Computed values

- SrPbSn2O6 [P4/mmm]: HSE06@PBE calculated band gap E_g 2.77 eV
- trigonal Hf₂SSe₃ [P3m1]: optB88-vdW calculated band gap E_g 0.54 eV; vs experiment: Hf2SSe3 (alloy, P-3m1): band gap 1.35 eV (300 K, optical absorption edge)
- PbSnOH2 [Pmmn]: HSE06@PBE calculated band gap E_g 0.55 eV
- YIn2N3 [P-3m1]: HSEsol calculated band gap E_g 1.68 eV
- rhombohedral Li₇BiO₆ [R3]: HSE06@PBE calculated band gap E_g 3.78 eV
- tetragonal Cs₃PtO₂ [P4₂/mnm]: PBE calculated band gap E_g 0.00 eV
- trigonal In₂AlAs₃ [P3m1], [112̄0] axis strained by -3.6%, remaining dimensions unchanged: B3LYP calculated band gap E_g 1.30 eV
- GeBi₂SeTe₃, nanosheet: HSE06 calculated band gap E_g 1.05 eV
- AuNaTe4 [P2/c]: PBEsol0 calculated band gap E_g 1.56 eV
- trigonal Bi₂TeSe [P3m1]: GW (G0W0@PBE) (remark: doubtful: the step to a band edge, which was taken from another method's bands, may not hold here) calculated band gap E_g 0.39 eV
- cubic Hf₃TiN₄ [Pm3̄m], in the Hf₃ZrN₄ lattice: LDA calculated band gap E_g 0.00 eV
- Ca2MgZn3O6 [R3], -3% biaxial strain in the (0001) plane, other dimensions held: PBE calculated band gap E_g 1.87 eV
- h-BN [P6₃/mmc], ε_biax = -1% in the (0001) plane: HSE06@PBE calculated band gap E_g 4.89 eV; vs experiment: unstrained BN (hexagonal, P63/mmc): band gap 6.4 eV (approximate)
- tetragonal KAg₂PS₄ [I4̄2m]: B3LYP calculated band gap E_g 2.62 eV; vs experiment: band gap 2.92 eV (powder, optical absorption edge)
- ScAlAs2 [I41/amd]: PBEsol calculated band gap E_g 0.00 eV
- hexagonal Zr₅CuSn₃ [P6₃/mcm], [0001] axis strained by +3%, remaining dimensions unchanged: PBEsol calculated band gap E_g 0.00 eV